First-principles data

When YHfN2 (#166) is calculated with optB88-vdW, the lowest optical-branch frequency at the BZ center (negative for an imaginary mode) is 135.2 cm⁻¹. When rhombohedral LaAlO3 (R-3c) is calculated with DFT-PBEsol, the lowest optical-branch frequency at the BZ center (negative for an imaginary mode) is 28.00 cm⁻¹, the average high-frequency dielectric constant is 4.781, the n_avg (long-wavelength limit, mean over directions) is 2.187 and the refractive index difference n_e − n_o is -0.018. Measurements on it find an electronic permittivity of 4.51 (perovskite, single crystal, FTIR reflectivity with factorized TO-LO fit) and a refractive index of 2 (single crystal, at 611 nm). We ran rVV10 on Bi4SeTe5 (R-3m) (+0.8% uniaxial strain along [1-100]) and found that its lowest optical-branch frequency at the BZ center (negative for an imaginary mode) is 17.59 cm⁻¹. When CoTe (#194) (on the lattice of CrTe) is calculated with MACE-MPA-0 (machine-learned potential), the lowest optical-branch frequency at the BZ center (negative for an imaginary mode) is -31.82 cm⁻¹.